Calculations on ordered Sc<sub>0.5</sub>Ga<sub>0.5</sub>N in Pmc2<sub>1</sub>, #26 with r2SCAN+rVV10 yield a magnetic moment of 0.00 Bohr magnetons per atom. Calculations on Fe1 Rb1 S1 Se1 in Immm, #71 with HSE06 hybrid DFT yield a theoretical band gap E<sub>g</sub> of 2.08 eV. With PET-MAD, Reuss's bound at 300 K (on a structure that the potential relaxed and DFT didn't), we obtain for LaIrP in I41md a Reuss bulk modulus at 300 K from a machine-learning interatomic potential of 121 GPa. With r2SCAN+rVV10, we obtain for S4 Si1 Sn2 in C2/c, #15 an E<sub>f</sub> of -0.57 eV per atom. With DD-RSH-CAM with spin-orbit coupling, we obtain for Ca2 N2 Sr1 in P-3m1, #164 a theoretical E<sub>g</sub>^dir − E<sub>g</sub> (DD-RSH-CAM) of 0.33 eV. Calculations on YB<sub>3</sub>O<sub>6</sub> (yttrium metaborate) in P1, #1 with r2SCAN meta-GGA yield an electronic part of the relative permittivity (ε<sub>el</sub>) of 2.75, a lowest Γ-point optical vibrational wavenumber of 126 cm-1 and a maximum phonon frequency ω<sub>max</sub> at Γ (with NAC) of 1550 cm-1. With r2SCAN+rVV10, we obtain for Cu1 Li2 P1 in Cmcm, #63 an E<sub>f</sub> of -0.58 eV per atom. With r2SCAN meta-GGA, we obtain for B4 Cl2 Hf1 Zr2 in P-3m1, #164 (wavelength: 633, thickness: 10) a minimum ħω_p over polarizations of 0.44 eV, a reflectance at 633 nm of 38 %, a LSPR quality factor −ε′/ε″ (λ = 633 nm) of 0.00, a CIELAB lightness of 69, a red–green coordinate a* of -1 and a CIELAB b* of -3. With r2SCAN+rVV10, we obtain for Sb<sub>2</sub>S<sub>3</sub> (antimony trisulfide) in P2<sub>1</sub>/m, #11 (remark: without LO-TO splitting) a highest phonon wavenumber at q = 0 (without LO–TO splitting) of 350 cm-1. When K2TeBr6 (P21/c) is measured, the volume is 33.61 Å³/atom (diffraction). With r2SCAN+rVV10, we obtain for monoclinic potassium hexabromotellurate a mean atomic volume of 33.0 Å^3/atom. Calculations on K2MgCl4 in P21 with r2SCAN meta-GGA yield a static relative permittivity of 6.1. Calculations on Au1 Na1 Pb1 in F-43m, #216 with r2SCAN meta-GGA yield a ρ<sub>calc</sub> of 9.06 g/cc, a signed distance to the hull of all other phases (positive above) of 78 meV atom⁻¹, a crystal binding energy relative to isolated atoms of 2.67 eV per atom and a total DOS at the Fermi energy of 0.48 per eV per atom.